Simulation summary

At the PBE0 level, C15 Fe₂Lu shows a site-resolved spin magnetic moment of Lu of 0.55 μ_B and a site-resolved spin magnetic moment of Fe of 3.00 μ_B. As measured, it has an ordered moment of 1.7 μB (for Fe, by neutron diffraction).